Calculated properties

Sc4InAl3 (space group Pmma) / r2SCAN / cell volume per atom 20 Å³ per atom
CaPtIn (space group Pnma, No. 62) / r2SCAN / cell volume per atom 22 Å³ per atom [measured: volume 22.16 Å³/atom (diffraction)]
Ba2Au2In (space group C2/c, No. 15) / r2SCAN / cell volume per atom 31 Å³ per atom
Mg5Ni (space group C2/m) / r2SCAN / cell volume per atom 19 Å³ per atom
VPd4Au3 (space group I4/mmm, No. 139) / r2SCAN / cell volume per atom 16 Å³ per atom
As2Te2Se (space group R-3m, No. 166) / r²SCAN+rVV10 / cell volume per atom 27 Å³ per atom
Sr2Zn2SnSi (space group P-6m2) / r2SCAN / cell volume per atom 26 Å³ per atom
Y3Mg4Cu2 (space group C2/m, No. 12) / r2SCAN / cell volume per atom 24 Å³ per atom
CsKIBr (space group R3m, No. 160) / r²SCAN+rVV10 / cell volume per atom 45 Å³ per atom
Mg3InSn (space group P2_1/m, No. 11) / r2SCAN / cell volume per atom 23 Å³ per atom
BaIrB (space group P4/nmm, No. 129) / r²SCAN+rVV10 / cell volume per atom 25 Å³ per atom
Hf6CP2 (space group P2_1/c, No. 14) / r2SCAN / cell volume per atom 18 Å³ per atom